Within HSE06@PBE, neutral interstitial Sr (Sr_i) in Sr3Ga3Si2TaO14 (space group P321) (46-atom simulation cell) is found to have a calculated maximum bandgap in the neighbourhood of the Fermi energy of 3.624 eV and a calculated E_LUMO − E_HOMO of 3.624 eV.
Within HSE06 hybrid DFT, a two-dimensional crystal of TiSn2S6 (remark: doubtful: the step to a band edge, which was taken from another method's bands, may not hold here) is found to have a calculated maximum bandgap in the neighbourhood of the Fermi energy of 1.520 eV and a calculated E_LUMO − E_HOMO of 1.520 eV.
Within PBE+D3, neutral interstitial Te (Te_i) in BiSb3SeTe5 (space group Cm) (30-atom simulation cell) is found to have a calculated maximum bandgap in the neighbourhood of the Fermi energy of 0.216 eV.
AlGaB2P4 (space group P3m1) was studied in RPBE (remark: doubtful), where its calculated maximum bandgap in the neighbourhood of the Fermi energy equals 0.493 eV and its calculated E_LUMO − E_HOMO equals 0.493 eV.
A Te-for-Se substitution (Te_Se) in copper tantalum selenide (space group P-43m) (on 1 of 16 sublattice sites) was studied in DFT (PBEsol), where its calculated maximum bandgap in the neighbourhood of the Fermi energy equals 1.460 eV and its calculated E_LUMO − E_HOMO equals 1.460 eV. When undoped Cu3TaSe4 (P-43m) is measured, the band gap is 2.43 eV (powder, optical absorption).
An Ag-for-Cd substitution (Ag_Cd) in cadmium diphosphide (space group I4122) (25% Ag substitution) was studied in SCAN, where its calculated maximum bandgap in the neighbourhood of the Fermi energy equals 0.751 eV and its calculated E_LUMO − E_HOMO equals 0.000 eV. In experiments on undoped CdP2 (phase not stated), the band gap is 1.93 eV (approximate).
Within DFT (PBEsol), a Si-for-Ga substitution (Si_Ga) (site 2 of 2) in Ga2AlN3 (space group P3m1) (on 1 of 8 sublattice sites) is found to have a calculated maximum bandgap in the neighbourhood of the Fermi energy of 2.122 eV and a calculated E_LUMO − E_HOMO of 0.000 eV. As measured, Ga2AlN3 (alloy, P63mc) has a band gap of 4.09 eV (film, photoluminescence peak).
rhombohedral indium oxide was studied in PW91, where its calculated maximum bandgap in the neighbourhood of the Fermi energy equals 1.233 eV and its calculated E_LUMO − E_HOMO equals 1.233 eV. Experiment gives it an optical gap of 3.7 eV (corundum (α)).
Within PBE0, a Mg-for-Zn substitution (Mg_Zn) (next to 3 S and 1 Se) in ordered ZnSe0.5S0.5 (space group P3m1) (on 1 of 16 sublattice sites) is found to have a calculated maximum bandgap in the neighbourhood of the Fermi energy of 3.355 eV and a calculated E_LUMO − E_HOMO of 3.355 eV.
ordered Sn0.3Ge0.4Si0.3 (space group Cm) was studied in r2SCAN+rVV10, where its calculated maximum bandgap in the neighbourhood of the Fermi energy equals 0.316 eV and its calculated E_LUMO − E_HOMO equals 0.316 eV.
Within B3LYP, lithium selenide (space group Immm) ((110) biaxial strain, ε_∥ = +0.5%) is found to have a calculated maximum bandgap in the neighbourhood of the Fermi energy of 4.470 eV and a calculated E_LUMO − E_HOMO of 4.470 eV.
An As-for-Te substitution (As_Te) in ordered MgSe0.5Te0.5 (space group Pmn21) (on 1 of 8 sublattice sites) was studied in DFT-LDA (remark: doubtful: the moment doesn't fit the electron count, so bands are partly filled on this k-mesh), where its calculated maximum bandgap in the neighbourhood of the Fermi energy equals 1.295 eV and its calculated E_LUMO − E_HOMO equals 0.000 eV.
Within HSE06 hybrid DFT, a neutral Ti vacancy (V_Ti) (site 1 of 2) in Ti3GeO8 (space group P2/m) (48-atom simulation cell) is found to have a calculated maximum bandgap in the neighbourhood of the Fermi energy of 2.072 eV, a calculated E_LUMO − E_HOMO of 0.061 eV, a total spin magnetic moment of the cell of 4 μ_B and a highest spin magnetic moment among all atomic sites of 0.750 μ_B.
Within PW91, SnSi2C3 (space group P3m1) is found to have a calculated maximum bandgap in the neighbourhood of the Fermi energy of 0.791 eV and a calculated E_LUMO − E_HOMO of 0.791 eV.
Within DFT (PBEsol), a neutral Ge vacancy (V_Ge) in α-quartz germanium dioxide (27-atom simulation cell) is found to have a calculated maximum bandgap in the neighbourhood of the Fermi energy of 1.483 eV and a calculated E_LUMO − E_HOMO of 0.336 eV. As measured, undoped GeO2 (hexagonal, quartz type, P3121) has a band gap of 6.6 eV.
A F-for-O substitution (F_O) (next to 1 Mg and 3 Zn) in ordered Mg0.5Zn0.5O (space group P3m1) (8.33% F substitution) was studied in DFT-LDA, where its calculated maximum bandgap in the neighbourhood of the Fermi energy equals 1.215 eV and its calculated E_LUMO − E_HOMO equals 0.000 eV. Experimentally, Mg0.5Zn0.5O (alloy) has a band gap of 4.5 eV (film).